{"compound": "manganese(II) bromide", "space_group": "P63mc", "system": "sheet, thickness of 3 layers", "method": "rev-vdW-DF2", "calculated band gap [eV]": 1.27, "experimental value": "MnBr2 (P-3m1): band gap = 5.1 eV (film, 2 layers, 1.7 K, scanning tunnelling spectroscopy)"}
{"compound": "TaNbCN", "space_group": "P63mc", "system": "neutral point defect V_N, 32-atom cell, μ_i = μ_i(pure element)", "method": "DFT-r2SCAN", "formation energy [eV]": 2.71}
{"compound": "KNa2YI6", "space_group": "R3", "system": "neutral Na vacancy (site 1 of 2), 30-atom cell", "method": "DFT-PBEsol", "net spin moment of the cell [μB]": 0.967, "largest spin moment on one atom [μB]": 0.109}
{"compound": "MgCd2ZnS4 (11-20)", "space_group": "R3m", "system": "4.0 Å thick", "method": "DFT-HSE06", "electron affinity [eV]": 3.42}
{"compound": "CoCu", "space_group": "R-3m", "method": "DFT-HSE06", "largest spin moment on one atom [μB]": 1.972}
{"compound": "Cr2Ag2SbS6 (010)", "space_group": "C2/m", "system": "10.7 Å thick", "method": "DFT (LDA)", "electron affinity [eV]": 4.76}
{"compound": "WCoGe2Si2", "space_group": "P4/mmm", "system": "neutral point defect W_Ge, calculated in a cell of 24 atoms", "method": "DFT-r2SCAN", "density of states within about 0.4 eV of the Fermi level [states/eV per atom]": 0.321}
{"compound": "HfZrTaS6", "space_group": "P312", "system": "neutral point defect O_i, 27-atom cell, μ_i = μ_i(pure element)", "method": "MACE-MPA-0 (machine-learned potential)", "remark": "doubtful: it includes the strain energy of another functional's geometry", "formation energy [eV]": -0.64}
{"compound": "RbScIn2Cl6", "space_group": "R3", "system": "neutral point defect Sc_In (site 2 of 2), 40-atom cell, μ_i = μ_i(pure element)", "method": "DFT-HSE06", "remark": "doubtful: it includes the strain energy of another functional's geometry", "formation energy [eV]": -0.90}
{"compound": "Pb6SSe2Te3", "space_group": "P3m1", "system": "point defect P_Se (site 2 of 2), 1 in every 8 substituted", "method": "DFT-HSE06", "calculated widest gap near the Fermi level [eV]": 0.772, "calculated gap between filled and empty levels [eV]": 0.000}
{"compound": "Eu2O2S (11-20)", "space_group": "P-3m1", "system": "7.7 Å thick", "method": "HISS", "net magnetic moment [μB/atom]": 2.40}
{"compound": "TiMo2S6", "space_group": "Cm", "system": "Sb substituting for Mo (site 2 of 2), 1 in 6", "method": "DFT (LDA)", "density of states within about 0.4 eV of the Fermi level [states/eV per atom]": 0.379}